C12H8AgN5O3 [No. 5], at 3 GPa; r²SCAN+D3(BJ); volume 9 Å³/atom; vs experiment: C12H8AgN5O3 (C2) at ambient pressure: volume = 11.46 Å³/atom (293 K, diffraction)
Cu3KRb2Sb2 [No. 166]; PBEsol; energy of formation -0.1 eV/atom
HgSiSe [P3m1]; OFR2; volume 22 Å³/atom
Cd6Mg2S5Se3 [No. 156]; optB88-vdW; hole mass (harmonic mean over directions) 0.400 m_e
Cu2SrGeSb2 [No. 164], -2% biaxial strain in the (0001) plane; HSE06; volume 23 Å³/atom
Co2RuFeY4 [No. 6], -0.75% biaxial strain in the (010) plane; PBEsol; net moment 0.2 μB/atom
Zn2CdMgO4 [No. 121]; r2SCAN; energy of formation -1.8 eV/atom
β-MoSi2 [P6222]; PET-OMat-S+D3(BJ) (machine-learned potential); volume 13 Å³/atom; vs experiment: MoSi2 (I4/mmm): volume = 13.42 Å³/atom (diffraction)
Lu5Se4S [No. 139], -3% biaxial strain in the (001) plane; r2SCAN; volume 21 Å³/atom
VGe2 [I4/mmm]; MS-PBEl; volume 14 Å³/atom
CeZnIn [P63/mmc], +2.25% biaxial strain in the (11-20) plane; mBEEF; net moment 0.5 μB/atom
Ga2Rh2YMg [No. 164]; HSE06 (remark: without LO-TO splitting); top optical phonon 307 cm-1